crystal, symmetry, case, functional, remark, volume per atom [Å³ per atom], experiment
Pd8Ag, "I4/mmm, No. 139", -, GFN1-xTB (tight binding), -, 16.2, -
Pb5SnSe3S3, P4/mmm, -, SOGGA, -, 26.3, -
LuPdAl, "Pnma, No. 62", -3% uniaxial strain along [001], DFT (PBEsol), -, 18.4, -
C6Al2Cl10N2S4, P-1, -1% uniaxial strain along [001], r2SCAN+D3(BJ), -, 21.8, "unstrained C6Al2Cl10N2S4 (P-1): volume = 22.63 Å³/atom (293 K, diffraction)"
delafossite silver indium oxide, "R-3m, No. 166", -, DFT-LDA, -, 14.4, volume = 14.63 Å³/atom (diffraction)
Ag4CuNiSn2, "Pm, No. 6", +0.5% uniaxial strain along [100], BLYP, doubtful: it relaxed to a cell whose proportions differ from the given one's by over 8%, 19.4, -
Nb3Ru2Mo4, "P-3m1, No. 164", -, MACE-MPA-0 (machine-learned potential), -, 16.1, -
LiH3N3C3Se3Cl, "R3m, No. 160", -, MACE-MPA-0 (machine-learned potential), doubtful: it relaxed to a cell whose proportions differ from the given one's by over 8%, 19.9, -
AgNCO, "Cmcm, No. 63", at 4 GPa, rev-vdW-DF2, -, 13.0, -
C5H8N4O4, "Cc, No. 9", -, SevenNet-0+D3(BJ) (machine-learned potential), -, 9.0, "volume = 9.37 Å³/atom (100 K, diffraction)"
V2TiMoS8, "Pmm2, No. 25", -, r2SCAN+D3(BJ), -, 17.8, -
ZrFeCo4, "F-43m, No. 216", -1.2% biaxial strain in the (001) plane, CHGNet 0.3.0 (machine-learned potential), -, 12.7, -